Computed values

DFT-PBE run on chalcopyrite ZnSiAs2 (space group I-42d), (110) surface, 5.9 Å film finished: electron affinity = 5.04 eV
DFT-PBE run on ordered InP0.5As0.5 (11-20) (space group R3m), 6.4 Å film finished: electron affinity = 4.42 eV
DFT-r2SCAN run on Ta2O5 (space group Pmmn), (010) surface, 19.7 Å film finished: electron affinity = 4.36 eV [experimental value: Ta2O5 (phase not stated): electron affinity = 3.3 eV]
DFT-PBE run on B1 yttrium nitride (001), 12.3 Å film finished: electron affinity = 2.97 eV
DFT-r2SCAN run on tetragonal scheelite BiVO4 (space group I41/a), (001) surface, 5.8 Å film finished: electron affinity = 4.60 eV
DFT-PBE run on Al2NP (11-20) (space group P3m1), 6.9 Å film finished: electron affinity = 3.72 eV
DFT-PBEsol run on HSi3, 2D sheet finished: electron affinity = 3.84 eV
DFT-PBEsol run on CoMoSi (110) (space group F-43m), 7.8 Å film finished: electron affinity = 4.80 eV
DFT-PBE run on LiAlO2 (lithium aluminate) (space group P41212), (001) face, 9.4 Å film finished: electron affinity = 2.44 eV
DFT-PBE run on ordered In0.5Al0.5Sb0.5As0.5 (11-20) (space group P3m1), 19.7 Å film finished: electron affinity = 4.37 eV
PBE+D3(BJ) run on 2H-tin disulfide (space group P-3m1), 2D sheet, 4 layers finished: electron affinity = 5.20 eV [experimental value: SnS2 (P-3m1): electron affinity = 4.2 eV]
DFT-HSE06 run on Pt3S2Se3Te, 2D sheet finished: electron affinity = 4.13 eV
DFT (LDA) run on Al2PAs (space group P-4m2), (100) surface, 6.0 Å film finished: electron affinity = 5.23 eV
DFT-PBEsol run on CuPt-ordered GaP0.5As0.5 (11-20) (space group R3m), 4.0 Å film finished: electron affinity = 4.38 eV
PBE+D3(BJ) run on 3R-MoS2 (space group R3m), sheet, 5 layers (remark: doubtful) finished: electron affinity = 4.49 eV [experimental value: MoS2 (P63/mmc): electron affinity = 4 eV]
DFT (LDA) run on ordered Hf0.5Ti0.5O2 (110) (space group I41/amd), 7.1 Å film finished: electron affinity = 4.66 eV
DFT-PBE run on LaCuOSe (lanthanum copper oxyselenide) (space group P4/nmm), (100) face, 8.1 Å film finished: electron affinity = 2.22 eV
DFT (LDA) run on GeSe6Sn2 (space group C2/m), 2D sheet, 1 layer finished: electron affinity = 5.50 eV
rev-vdW-DF2 run on molybdite (molybdenum trioxide), 2D sheet, 2 layers finished: electron affinity = 6.99 eV [experimental value: MoO3 (Pnma): electron affinity = 6.4 eV]
PBE+D3 run on ordered In0.6Al0.4As (100) (space group Imm2), 4.2 Å film finished: electron affinity = 3.52 eV
revPBE+D3(BJ) run on AlP (aluminum phosphide), 2D sheet finished: electron affinity = 2.88 eV
r2SCAN+rVV10 run on ordered InSe0.75S0.25 (space group Cm), 2D sheet, 2 layers (remark: doubtful) finished: electron affinity = 4.41 eV
DFT-PBEsol run on ordered Sn0.5Si0.5O2 (100) (space group P-421m), 8.9 Å film finished: electron affinity = 5.67 eV
AM05 run on ordered HgS0.5Te0.5 (11-20) (space group R3m), 6.6 Å film finished: electron affinity = 3.87 eV
HSE06@PBE run on Bi3SbSe2Te4, 2D sheet (remark: doubtful) finished: electron affinity = 4.51 eV
PBE0@PBE run on rock-salt strontium telluride (110), 11.9 Å film finished: electron affinity = 2.00 eV [experimental value: SrTe (Fm-3m): electron affinity = 2.4 eV (temperature dependence of conductivity and thermionic emission)]
r2SCAN+D3(BJ) run on Be2Na2O3 (001) (space group P21/c), 7.4 Å film finished: electron affinity = 1.22 eV
DFT (LDA) run on CdS3Zn2 (100) (space group I-4m2), 5.9 Å film finished: electron affinity = 3.64 eV
r2SCAN+D3(BJ)-ATM run on ordered Sr0.5Ca0.5TiO3, slab model of the (100) surface, about 8 Å thick, with Se for the outermost O finished: electron affinity = 5.87 eV
PBE+D3(BJ) run on In3GaSe4 (space group Cm), sheet, 1 layer (remark: doubtful) finished: electron affinity = 4.27 eV
DFT-PBE run on LaScAl2O6 (space group Imm2), (100) surface, 5.3 Å film (remark: doubtful: the cells may differ in a second way, such as a distortion that only some of them made, so their differences needn't come from the stated change) finished: electron affinity = 1.87 eV
DFT-r2SCAN run on anti-CdCl2-type cesium oxide (11-20), 6.2 Å film finished: electron affinity = 1.21 eV [experimental value: Cs2O (R-3m): electron affinity = 0.6 eV (approximate)]